Relaxed structures from a DFT study of interstitial Ag in Al2O3 (R-3c)

They can include metastable forms and reference structures, such as a clean host or a free molecule. Learned potentials proposed many of the starting structures, and made any amorphous part.

A periodic cell (AgAl32O48, charge +1), relaxed in r2SCAN with forces of up to 0.16 eV/Å left:
81
Lattice="-4.7595 -8.2436 0 -9.5189 0 0 -4.7595 -2.7479 -8.6638" pbc="T T T"
Al -14.292 -8.247 -8.431
Al -11.887 -4.114 -8.433
Al -7.149 -4.095 -8.421
Al -9.521 -8.23 -8.269
O -13.518 -6.748 -7.651
O -6.234 -5.534 -7.667
O -13.377 -9.592 -7.568
O -15.938 -8.363 -7.586
O -10.961 -5.477 -7.594
O -13.566 -4.213 -7.645
O -8.782 -4.211 -7.559
O -11.184 -2.639 -7.564
O -6.441 -2.586 -7.61
O -8.596 -9.616 -7.533
O -11.18 -8.338 -7.54
O -8.789 -6.735 -7.539
Al -4.799 -2.73 -6.763
Al -7.142 -6.885 -6.741
Al -11.879 -6.845 -6.746
Al -9.53 -2.725 -6.74
Al -14.295 -5.519 -6.564
Al -11.914 -9.583 -6.251
Al -16.676 -9.619 -6.238
Al -9.512 -5.475 -6.248
O -5.7 -3.923 -5.671
O -15.2 -6.956 -5.519
O -12.52 -5.565 -5.51
O -15.04 -9.735 -5.404
O -10.255 -9.696 -5.396
O -12.639 -8.093 -5.397
O -7.884 -8.128 -5.401
O -10.428 -6.854 -5.41
O -7.851 -5.605 -5.388
O -10.219 -3.992 -5.408
O -12.865 -2.767 -5.385
O -8.102 -2.678 -5.414
Al -14.288 -8.279 -4.579
Al -9.532 -8.208 -4.566
Al -11.828 -4.073 -4.566
Al -7.236 -4.043 -4.621
Ag -4.826 -5.257 -4.313
Al -11.863 -6.883 -4.079
Al -7.209 -6.892 -4.057
Al -9.525 -2.717 -4.086
Al -4.734 -2.606 -4.043
O -6.201 -8.219 -3.254
O -11.206 -5.356 -3.252
O -8.612 -4.099 -3.256
O -6.395 -2.891 -3.279
O -10.973 -8.255 -3.246
O -8.841 -6.958 -3.244
O -11.144 -2.819 -3.24
O -8.783 -1.258 -3.246
O -4.007 -1.184 -3.235
O -13.483 -7.018 -3.146
O -3.791 -3.91 -3.069
O -6.546 -5.489 -3.048
Al -9.539 -5.479 -2.409
Al -7.129 -1.376 -2.412
Al -2.372 -1.341 -2.394
Al -4.761 -5.542 -2.081
Al -14.257 -8.254 -1.91
Al -9.524 -8.22 -1.91
Al -11.897 -4.077 -1.884
Al -7.159 -4.137 -1.908
O -12.615 -8.358 -1.062
O -7.871 -8.326 -1.086
O -10.27 -6.75 -1.082
O -8.094 -5.488 -1.053
O -10.249 -4.231 -1.113
O -7.856 -2.629 -1.121
O -10.444 -1.354 -1.104
O -5.673 -1.375 -1.093
O -5.464 -6.792 -0.983
O -12.809 -5.465 -1.003
O -5.511 -4.24 -1.008
O -3.101 -2.592 -1.045
Al -9.517 -2.738 -0.376
Al -11.893 -6.874 -0.215
Al -7.164 -6.856 -0.225
Al -4.752 -2.727 -0.224

A periodic cell (AgAl32O48, charge -2, atomic moments summing to 0.6 μB), relaxed in r2SCAN with forces of up to 0.13 eV/Å left:
81
Lattice="-4.7595 -8.2436 0 -9.5189 0 0 -4.7595 -2.7479 -8.6638" pbc="T T T"
Al -14.303 -8.241 -8.38
Al -11.882 -4.118 -8.42
Al -9.491 -8.238 -8.283
Al -7.014 -4.069 -8.188
O -11.225 -10.596 -7.772
O -6.227 -5.749 -7.825
O -13.489 -6.714 -7.652
O -15.956 -8.41 -7.582
O -11.175 -8.24 -7.593
O -8.79 -6.744 -7.559
O -10.959 -5.457 -7.563
O -13.542 -4.206 -7.63
O -8.766 -4.188 -7.556
O -11.183 -2.654 -7.553
O -13.454 -9.561 -7.508
O -8.579 -9.616 -7.483
Al -7.149 -6.922 -6.713
Al -11.904 -6.825 -6.73
Al -9.544 -2.71 -6.724
Al -4.849 -2.733 -6.733
Al -14.337 -5.514 -6.545
Al -11.938 -9.544 -6.374
O -6.119 -4.036 -6.377
Al -9.567 -5.491 -6.262
Al -16.678 -9.626 -6.206
O -15.092 -7.039 -5.69
O -7.976 -5.663 -5.478
O -15.045 -9.745 -5.372
O -10.291 -9.721 -5.43
O -12.622 -8.108 -5.406
O -7.864 -8.135 -5.375
O -10.443 -6.879 -5.416
O -12.577 -5.593 -5.434
O -10.246 -3.999 -5.395
O -12.816 -2.746 -5.374
O -8.119 -2.647 -5.427
Al -7.228 -4.092 -4.883
Al -14.291 -8.249 -4.602
Al -9.515 -8.247 -4.568
Al -11.895 -4.097 -4.523
Ag -5.271 -5.13 -4.33
Al -11.868 -6.866 -4.097
Al -9.505 -2.729 -4.073
Al -4.773 -2.727 -3.977
Al -7.159 -6.769 -3.897
O -11.15 -5.381 -3.263
O -8.553 -4.13 -3.282
O -10.97 -8.239 -3.243
O -6.171 -8.248 -3.244
O -13.481 -6.98 -3.198
O -8.851 -6.955 -3.241
O -11.116 -2.811 -3.208
O -8.77 -1.247 -3.231
O -4.022 -1.225 -3.235
O -6.401 -2.779 -3.117
O -3.687 -4.037 -3.048
O -6.581 -5.833 -2.392
Al -9.53 -5.468 -2.388
Al -7.123 -1.339 -2.377
Al -2.372 -1.334 -2.34
Al -4.677 -5.535 -2.124
Al -14.223 -8.256 -1.919
Al -9.518 -8.21 -1.912
Al -7.121 -4.116 -1.933
Al -11.865 -4.055 -1.849
O -7.855 -8.265 -1.157
O -10.235 -4.227 -1.152
O -12.577 -8.359 -1.069
O -10.281 -6.762 -1.075
O -7.854 -2.615 -1.084
O -3.087 -2.553 -1.052
O -10.412 -1.337 -1.057
O -12.736 -5.453 -0.986
O -8.215 -5.401 -0.963
O -5.439 -4.195 -1.007
O -5.647 -1.335 -1.037
O -5.204 -6.831 -0.895
Al -7.039 -6.745 -0.531
Al -9.509 -2.771 -0.356
Al -11.885 -6.879 -0.191
Al -4.7 -2.701 -0.22
